With r2SCAN+U, we obtain for Tl<sub>2</sub>Ba<sub>2</sub>CaCu<sub>2</sub>O<sub>8</sub> (Tl2212) in I4/mmm, #139 a formation energy of -1.77 eV/atom.
Calculations on TiCl4 in P21/c with r2SCAN+rVV10 yield a formation energy of -1.89 eV/atom.
Calculations on alpha-alane (aluminium hydride) with PET-OMATPES (a learned potential that was trained on r2SCAN), at its own relaxed structure and not DFT's yield a formation energy of -0.08 eV/atom. Measurements on it find a formation enthalpy of -11.4 kJ/mol (hexagonal, 298 K).
With DFT-PBEsol, we obtain for K<sub>2</sub>O<sub>2</sub> (dipotassium peroxide) in Cmce, #64 a formation energy of -1.11 eV/atom. Experimentally, it has a formation enthalpy of -496 kJ/mol (298 K).
Calculations on claudetite (diarsenic trioxide) with r2SCAN+rVV10 yield a formation energy of -1.30 eV/atom. Experiment gives it a formation enthalpy of -156.2 kcal/mol (claudetite, single crystal, 298 K).
With r2SCAN+rVV10, we obtain for sulvanite Cu3NbSe4 in P-43m a formation energy of -0.58 eV/atom.
With DFT-HSE06, we obtain for double perovskite barium magnesium tungstate a formation energy of -2.79 eV/atom.
Calculations on Ni<sub>3</sub>Sn<sub>4</sub> in C2/m, #12 with RPBE yield a formation energy of -0.18 eV/atom. When it is measured, the formation enthalpy is -168 kJ/mol (solution calorimetry in liquid tin).
With SCAN, we obtain for yellow-phase cesium tin triiodide a formation energy of -1.02 eV/atom.
With BEEF-vdW, we obtain for spinel cobalt(II) chromite in Fd-3m, #227 a formation energy of -1.73 eV/atom. Experimentally, it has a formation enthalpy of -1430 kJ/mol (298 K, thermochemical tables).
Calculations on half-Heusler CoHfSb with DFT-PBEsol yield a formation energy of -0.75 eV/atom.
Calculations on orthorhombic bixbyite dimanganese trioxide with SCAN yield a formation energy of -2.09 eV/atom. Experiment gives it a formation enthalpy of -958 kJ/mol, or -1.99 eV/atom (orthorhombic).